Benchmark for C4H4N6S4Zn (P212121)

Volume. In the lab it is 13.62 Å³/atom (293 K, diffraction). Calculations give 13.07 Å³/atom with r2SCAN+rVV10.